Computed values

We ran HSE12 on Mg2VO3 (space group C2/m) and found that its magnetic moment is 0.00 μ_B/atom.
When intermetallic BaZn (space group P4/mmm, #123) is calculated with MACE-MPA-0 (machine-learned potential), the energy relative to the CsCl-type phase is 0.00 meV per atom.
We ran LDA on InFeNAs (space group R3m) and found that its average DOS within approximately ±0.2 eV of the Fermi level is 0.713 states/eV per atom and its maximum local spin moment is 1.166 Bohr magnetons.
We ran PBEsol on SrSbAs (space group Cmcm, #63) (at the lattice parameters of SrBiAs) and found that its calculated band gap is 0.00 eV.
We ran HSE06 on V₂NbSi₂ (vanadium niobium silicide) (space group P4/mbm, #127) and found that its average DOS within approximately ±0.2 eV of the Fermi level is 0.505 states/eV per atom.
When Ag2GaSn (space group P4/mmm) is calculated with LDA, the formation enthalpy is 0.06 eV per atom.
We ran r2SCAN+SOC on Na₂PbSnCl₆ (sodium lead tin chloride) (space group R3, #146) and found that its formation enthalpy is -1.55 eV per atom.
When Zn₂LaAs₂ (zinc lanthanum arsenide) (space group P3̄m1, #164) is calculated with r2SCAN, the calculated band gap is 0.00 eV.
When alpha-ZnP₂ (space group P4₃2₁2, #96) (under biaxial strain of +3% in the (001) plane) is calculated with HSE06, the calculated lowest direct bandgap is 2.020 eV. Experimentally, unstrained ZnP2 (P41212) has a smallest direct gap of 2.46 eV (optical spectra).
When intermetallic PdAuZn (space group Cm, #8) ((001)-plane biaxial strain: -2.25%, cell clamped out of plane) is calculated with r2SCAN, the lowest q = 0 optical phonon frequency ν_opt (minus sign if imaginary) is 78.98 cm^-1.
When intermetallic WRh₄ (space group I4/mmm, #139) is calculated with r2SCAN, the lowest q = 0 optical phonon frequency ν_opt (minus sign if imaginary) is 93.63 cm^-1.
We ran RS-DDH on zinc-blende CdTe (+3% [001] uniaxial strain, lateral dimensions fixed) and found that its calculated band gap is 1.13 eV. In the lab, unstrained CdTe (zinc blende, F-43m) shows a band gap of 1.5 eV.